Compound & Space group & Case & Method & Remark & Result & observed \\
\hline
Rb$_2$MgMnF$_6$ (rubidium magnesium manganese fluoride) & Fm$\bar{3}$m, cubic & FM & vdW-DF-cx & - & largest local magnetic moment (spin contribution) 4.601 μ_B & - \\
Cu$_2$CrGaO$_4$ (copper chromium gallium oxide) & P$\bar{3}$m1, trigonal & moments aligned in the same direction & hybrid DFT (HSE06) & - & net spin moment 0.4 μ_B/atom & - \\
TiCo$_6$Ge$_6$ (titanium cobalt germanide) & P6/mmm, hexagonal & - & DFT (r2SCAN) & - & lattice parameter along the a axis 4.988 Å; length of lattice vector c 7.604 Å; volumetric mass density 8.487 g cm⁻³; mean nearest-neighbour distance 2.417 Å & - \\
Na6AsPS8 & Pm & -2% uniaxial strain along [001] & DFT (PBEsol) & - & elastic strain energy 0.493 meV/atom; σ$_{uniaxial}$ (tensile > 0) -0.272 GPa & - \\
GaIn$_5$P$_4$Sb$_2$ & Cm, monoclinic & - & DFT (r2SCAN) & - & volume per atom 28 Å3/atom & - \\
WSe2 & Pmn21 & at 8 GPa & r2SCAN+rVV10 & - & volume per atom 19 Å3/atom & WSe2 (P63/mmc) at ambient pressure: volume 20.26 Å³/atom (diffraction) \\
intermetallic Hf$_2$Fe$_7$ & C2/m, monoclinic & sheared by +1.12% between the [100] and [010] axes & DFT (PBEsol) & - & net spin moment 1.4 μ_B/atom & - \\
CoCuAl$_4$O$_8$ (cobalt copper aluminum oxide) & F$\bar{4}$3m, cubic & - & r2SCAN+rVV10 & - & net spin moment 0.3 μ_B/atom & - \\
Sr$_3$MgO (strontium magnesium oxide) & Pm$\bar{3}$m, cubic & - & DFT (r2SCAN) & - & volume per atom 30 Å3/atom & - \\
Zn4S2SeTe & P3m1 & - & DFT (PBEsol) & - & volumetric mass density 4.995 g cm⁻³; mean nearest-neighbour distance 2.386 Å; lattice parameter along the a axis 3.962 Å; length of lattice vector c 13.02 Å; mean Zn-site bond distance (CN = 4) 2.435 Å & - \\
C5H5Cl3Ti & P21/m & at 2 GPa & r2SCAN+D3(BJ) & - & volume per atom 12 Å3/atom & C5H5Cl3Ti (P21/m) at ambient pressure: volume 14.71 Å³/atom (296 K, diffraction) \\
MnPdP (manganese palladium phosphide) & P$\bar{6}$2m, hexagonal & - & DFT (r2SCAN) & not the ground state & volume per atom 15 Å3/atom & - \\
NiSrSeO$_6$ & P312, trigonal & - & DFT (PBEsol) & doubtful & static dielectric constant ε$_0$ 11 & - \\
intermetallic NbCr$_6$Mo & P4/mmm, tetragonal & sheared by +2.25% between the [100] and [001] axes & PET-OMat-S (machine-learned potential) & - & elastic strain energy 1.604 meV/atom; shear stress τ 1.744 GPa & - \\
intermetallic MnOs$_6$Ga & P$\bar{6}$m2, hexagonal & at the lattice parameters of MnNi$_6$Ga & r2SCAN+SOC & - & near-Fermi-level density of states (DOS, window half-width ≈ 0.2 eV) 0.734 states/eV per atom & - \\
ordered GeS$_{0.5}$Se$_{0.5}$ & Pmn2$_1$, orthorhombic & +0.8% (010) biaxial strain & r2SCAN+rVV10 & - & lattice parameter along the a axis 3.735 Å; b lattice parameter 10.70 Å; length of lattice vector c 4.521 Å; volumetric mass density 4.713 g cm⁻³; mean nearest-neighbour distance 2.483 Å; smallest first-neighbour distance of sulfur 2.423 Å & - \\
wurtz-kesterite ZnAg$_2$SiS$_4$ & - & uniaxially strained by +1.5% along [010] & PET-OMAD-S (machine-learned potential) & - & volume per atom 20 Å3/atom & - \\
intermetallic IrGa & R$\bar{3}$m, rhombohedral & - & DFT (PBEsol) & - & volume per atom 14 Å3/atom & IrGa (Pm-3m): volume 13.55 Å³/atom (diffraction) \\
Sr2LaTaO6 & C2/m & -1% biaxial strain in the (001) plane & DFT (PBEsol) & - & volume per atom 15 Å3/atom & - \\
Ba$_2$SbVN$_4$ & P4mm, tetragonal & - & PET-MAD-S 1.6 (machine-learned potential) & without LO-TO splitting & highest optical phonon frequency at Γ 843 1/cm & - \\
Al$_2$Ga$_2$NP$_3$ & P3m1, trigonal & under uniaxial strain of +3% in the [0001] direction, other dimensions fixed & GFN1-xTB (tight binding) & - & elastic strain energy 7.466 meV/atom; σ$_{uniaxial}$ (tensile > 0) 3.897 GPa & - \\
MgSn$_2$ZnO$_4$ (magnesium tin zinc oxide) & Imm2, orthorhombic & - & AK13 & doubtful & directionally averaged hole effective mass (harmonic mean) 1.530 m0 & - \\
intermetallic Co$_2$MnGa & P4/mmm, tetragonal & relaxed from P4/mmm polymorph 1 & DFT (r2SCAN) & - & elastic constant C$_{13}$ 127.3 GPa; elastic constant C$_{33}$ 233.3 GPa; elastic constant C$_{44}$ 130.9 GPa; largest local magnetic moment (spin contribution) 3.292 μ_B; Voigt-Reuss-Hill Poisson ratio ν$_{VRH}$ 0.253; v$_L$ (polycrystal) 5.765 km s⁻¹ & Co2MnGa (L21, Fm-3m): ordered moment 3 μB (for Mn) \\
RbNaZnTe$_2$ (rubidium sodium zinc telluride) & C2/c, monoclinic & - & DFT (r2SCAN) & - & volume per atom 36 Å3/atom & - \\
Nb6GaSn & Pm-3 & - & AM05 & - & formation energy -0.2 eV atom⁻¹ & - \\
Li4Sn2S5O & Cm & - & SevenNet-0 (machine-learned potential) & - & G$_H$ 12.82 GPa; Hill Young's modulus E$_H$ 33.78 GPa; Voigt-Reuss-Hill Poisson ratio ν$_{VRH}$ 0.317; v$_L$ (polycrystal) 3.968 km s⁻¹; S-wave velocity of the polycrystalline material 2.052 km s⁻¹; elastic Debye temperature θ$_D$ 251.7 K & - \\
intermetallic Ta$_3$Ag & Cmmm, orthorhombic & P = 8 GPa & DFT (r2SCAN) & - & volume per atom 17 Å3/atom & - \\
intermetallic CrAu$_5$ & Cmmm, orthorhombic & under uniaxial strain of -3.6% in the [010] direction, other dimensions fixed & DFT (PBEsol) & - & net spin moment 0.7 μ_B/atom & - \\
intermetallic Rb$_2$KCu$_3$Bi$_2$ & R$\bar{3}$m, rhombohedral & - & MACE-MPA-0 (machine-learned potential) & - & volume per atom 33 Å3/atom & - \\
Ga$_2$Se$_3$S$_2$ & Cm, monoclinic & - & PBEsol+D3 & doubtful: it includes the strain energy of another functional's geometry & formation energy -0.4 eV atom⁻¹ & - \\
HfSe$_3$ (hafnium selenide) & P2$_1$/m, monoclinic & uniaxially strained by +1% along [100] & rev-vdW-DF2 & - & volume per atom 24 Å3/atom & - \\
Ca$_2$YSe$_3$ (calcium yttrium selenide) & P$\bar{3}$m1, trigonal & - & DFT (r2SCAN) & - & elastic constant C$_{33}$ 102.9 GPa; elastic constant C$_{44}$ 51.48 GPa; Voigt-Reuss-Hill Poisson ratio ν$_{VRH}$ 0.228; v$_L$ (polycrystal) 5.085 km s⁻¹; S-wave velocity of the polycrystalline material 3.017 km s⁻¹; elastic Debye temperature θ$_D$ 339.6 K & - \\